formula	space group	system	theory	remark	result	experiment
CaZnSSe	R3m	-	GGA-PBEsol	-	lowest optical phonon frequency at Γ (imaginary shown as negative) 41.86 cm-1	-
Pt₇Pd	Fm3̄m, No. 225	-	GGA-PBEsol	-	atomic volume 14.9 Å³/atom	-
Pt₅InGe	P4/mmm, No. 123	+1.5% biaxial strain in the (001) plane, other dimensions held	r²SCAN	-	density of states N(E) averaged over approximately EF ± 0.2 eV 0.471 states/eV per atom; strain-induced change in total energy 10.45 meV/atom; ⟨σ∥⟩ (tension positive) 6.490 GPa	-
CuSn2Sb3	Cm	+0.5% biaxial strain in the (001) plane	r²SCAN	-	d_max from Cu to its first coordination shell 2.571 Å; εzz (z normal to the (001) plane) -0.307 %	-
ordered Mg₀.₂₅Cd₀.₇₅S₀.₂₅Te₀.₇₅	R3m, No. 160	-	mBJ	-	computed band-gap energy 1.59 eV	-
TaCu	R3̄m, No. 166	-	vdW-DF3-opt1	-	atomic volume 15.0 Å³/atom	-
TiNbMoAl₂	P1̄, No. 2	+2% uniaxial strain along [001]	GGA-PBEsol	-	computed band-gap energy 0.00 eV	-
Ta5WNb6	Immm	-	SevenNet-l3i5 (machine-learned potential)	-	lowest optical phonon frequency at Γ (imaginary shown as negative) 79.07 cm-1	-
TiAg	P4/mmm, No. 123	-	EAM (force field)	-	atomic volume 17.7 Å³/atom	volume 17.17 Å³/atom (diffraction)
FeIrPdGa	F4̄3m, No. 216	-	SevenNet-0 (machine-learned potential)	-	lowest optical phonon frequency at Γ (imaginary shown as negative) 74.38 cm-1	-
LaIrSi₂	Cmcm, No. 63	-	r2SCAN+rVV10+SOC	-	density of states N(E) averaged over approximately EF ± 0.2 eV 0.491 states/eV per atom	-
ordered Cs₂CaCl₂I₀.₅Br₁.₅	Amm2, No. 38	+0.5% uniaxial strain along [010]	GGA-PBEsol	-	atomic volume 37.3 Å³/atom	-
SeO₃	Cmcm, No. 63	at 2 GPa	DD-PBE0	-	computed Eg^dir 5.942 eV	-
InB₆N₄As₃	Imm2, No. 44	on the lattice of InB6N4P3	r²SCAN	-	average nearest-neighbor distance 1.775 Å; As-site bond length averaged over the 4 nearest neighbours 1.939 Å	-
ordered Al₀.₇₅Ga₀.₂₅N	Pm3̄m, No. 221	-	HSE06+BSE	-	reflectance R at λ = 589 nm 15.55 %; refractive index n (λ = 589 nm) 2.302	-
Ag₄TiTe₄	I4̄2m, No. 121	-	GGA-PBEsol	-	atomic volume 28.0 Å³/atom	-
Ti₂Ni₄ZnAl	P3̄m1, No. 164	-3.6% uniaxial strain along [1-100], other dimensions held	r²SCAN	-	average nearest-neighbor distance 2.381 Å; shortest Zn–neighbor distance in the first coordination shell 2.338 Å; d_max from Zn to its first coordination shell 2.373 Å	-
ordered Mg₀.₅Cd₀.₂₅Zn₀.₂₅Te	Pm, No. 6	-	SevenNet-l3i5 (machine-learned potential)	without LO-TO splitting	highest Γ-point phonon frequency 240 cm-1	-
Pt₂MoS₆	C2/m, No. 12	-	r2SCAN+rVV10	doubtful: it includes the strain energy of another functional's geometry	enthalpy of formation -0.49 eV/atom	-
C₅As₄	R3c, No. 161	-	BEEF-vdW	-	mh* (harmonic average over directions) 1.581 m_e	-
FeIr₄Ni₄	I4/mmm, No. 139	-	PET-OMat-S (machine-learned potential)	-	elastic constant C44 145.3 GPa; isotropic Poisson ratio (VRH) 0.286; longitudinal wave speed cL in a polycrystal 4.981 km s⁻¹; shear sound speed (polycrystalline) 2.728 km s⁻¹; elastic Debye temperature θD 388.4 K	-
FeTlO₃	R3̄, No. 148	+2.25% shear strain between [1-100] and [11-20]	GGA-PBEsol	-	total magnetic moment per atom 0.00 μ_B/atom	-
GeH₃Cl	Cmc2₁, No. 36	-1% biaxial strain in the (001) plane	HSE06+D3	-	d_max from H to its first coordination shell 1.515 Å; εzz (z normal to the (001) plane) 0.622 %	-
CO₂	P4₂/mnm, No. 136	at 1 GPa	HSE06+D3	doubtful: two programs disagree under rVV10	cell length a 4.187 Å; change in cell volume -9.242 %	-